LuSiO (R-3m, No. 166), +3.38% shear, axes [11-20] and [1-100]; r²SCAN; calculated direct gap E_g,dir: 1.268 eV
Nb9Fe2Co2Si (I4/mcm); PBE; a: 13.24 Å; c-axis length: 5.020 Å
Hf3Zr3PtPd (R3); r²SCAN; enthalpy of formation: -0.4 eV per atom
AlPt12Fe3 (P4/mmm, No. 123), (001) biaxial strain, ε = +2.25%; MACE-MPA-0 (machine-learned potential); volume: 15 A^3/atom
NpSe (Fm-3m); PBEsol; elastic stiffness constant C12: 3.17 GPa; elastic stiffness constant C44: 15.92 GPa; largest single-site spin moment (m_max): 3.830 μ_B; Poisson's ratio (Voigt–Reuss–Hill average): 0.293 [observed: ordered moment = 1.3 μB (for Np)]
Sn2Pb2MgTe5 (R3m, No. 160); PBEsol; enthalpy of formation: -0.4 eV per atom
In2AuNi2Cu (Cmmm, No. 65), ε_[001] = +3%, uniaxial; r²SCAN; volume: 17 A^3/atom
ZnCd4Se3STe (C2, No. 5), C2 site ordering, fraction of unlike pairs = 40%; optPBE-vdW (remark: doubtful: it includes the strain energy of another functional's geometry); enthalpy of formation: -0.6 eV per atom
K4Cs2I5Br (Amm2, No. 38), +5.4% shear, axes [001] and [010]; r²SCAN; calculated direct gap E_g,dir: 4.387 eV
K2MnS2 (Ibam), +0.75% uniaxial strain along [100]; r²SCAN; a: 6.916 Å; b-axis lattice constant: 12.63 Å; c-axis length: 6.261 Å; ρ: 2.396 g/cm3; average distance from each atom to its closest neighbor: 2.732 Å; minimum distance from S to its nearest neighbors: 2.441 Å [observed: K2MnS2 (Ibam): a = 6.932, b = 12.636, c = 6.179 Å (diffraction, on the paper's own axes)]
nitronium nitrate (N2O5) (P63/mmc), at 1 GPa; DD-RSH-CAM; calculated E_gap: 6.0 eV
Ga2AgLiSe4 (I-4, No. 82); PBEsol; enthalpy of formation: -0.7 eV per atom
CdK2SiTe4 (Fmm2, No. 42), (010) biaxial strain, ε = +0.75%; HSE06; calculated direct gap E_g,dir: 1.573 eV; hole effective mass (harmonic mean over directions): 0.609 m_e; E_strained − E_unstrained: 0.486 meV atom⁻¹; half-trace of the in-plane stress tensor (compression negative): 0.309 GPa
GaAuCl4 (P-1, No. 2); r2SCAN+D3(BJ); calculated direct gap E_g,dir: 3.096 eV
Zr2SrBaO6 (Amm2, No. 38), (100) biaxial strain, ε = +2%; HSE06@PBE; calculated direct gap E_g,dir: 5.586 eV
Zn2Ca2Sr3Ba5 (I4mm, No. 107), I4mm site ordering, fraction of unlike pairs = 53%; r²SCAN; volume: 48 A^3/atom
AlIn3P4 (R-3m, No. 166); LDA (remark: doubtful: it includes the strain energy of another functional's geometry); enthalpy of formation: -0.1 eV per atom
VN2S6 (R3, No. 146); r2SCAN+rVV10 (remark: doubtful: it includes the strain energy of another functional's geometry); enthalpy of formation: 0.0 eV per atom
Ag3AsO3 (R3c, No. 161); r²SCAN; enthalpy of formation: -0.7 eV per atom
CuLiCe2O2S2 (P21/m, No. 11); SevenNet-l3i5 (machine-learned potential); volume: 17 A^3/atom
rock-salt YSb; MS2; volume: 29 A^3/atom [observed: volume = 29.28 Å³/atom (diffraction)]
Ga2Ag2SSe3 (P1, No. 1), P1 site ordering, fraction of unlike pairs = 50%; r²SCAN; volume: 24 A^3/atom
FeB-type ZrGe; rMS-RPBEl; mean density of states in a window of roughly ±0.2 eV centred on E_F: 0.238 states/eV per atom
ZnRuBa2N (P4/mmm, No. 123); SevenNet-0 (machine-learned potential); volume: 28 A^3/atom
NiS2 (P63mc, No. 186); r2SCAN-L; mean density of states in a window of roughly ±0.2 eV centred on E_F: 0.329 states/eV per atom
NbRb2O3F (I4mm, No. 107); LAK; volume: 17 A^3/atom
ZnPb5Se6 (C2/m, No. 12), uniaxial strain ∥ [001]: +3%, transverse dimensions constant; GW (G0W0 from HSE06); calculated direct gap E_g,dir: 1.168 eV
BaSrCl4 (P4/mmm); GAM; compression modulus: 33 GPa
Bi5As4Te (Immm); mBEEF; mean density of states in a window of roughly ±0.2 eV centred on E_F: 0.363 states/eV per atom
Cd2Hg3Te5 (R-3m, No. 166); SG4 (remark: doubtful: the k-mesh, or the interpolation on it, may be too coarse); mean density of states in a window of roughly ±0.2 eV centred on E_F: 0.499 states/eV per atom
ZnCu2Pt6 (Fmmm, No. 69), at the lattice parameters of Au6Cu2Zn; HSE06 (remark: doubtful: it relaxed to a cell whose proportions differ from the given one's by over 8%); mean density of states in a window of roughly ±0.2 eV centred on E_F: 0.506 states/eV per atom
Sn3HfSe8 (P-3m1, No. 164); rev-vdW-DF2; enthalpy of formation: -0.5 eV per atom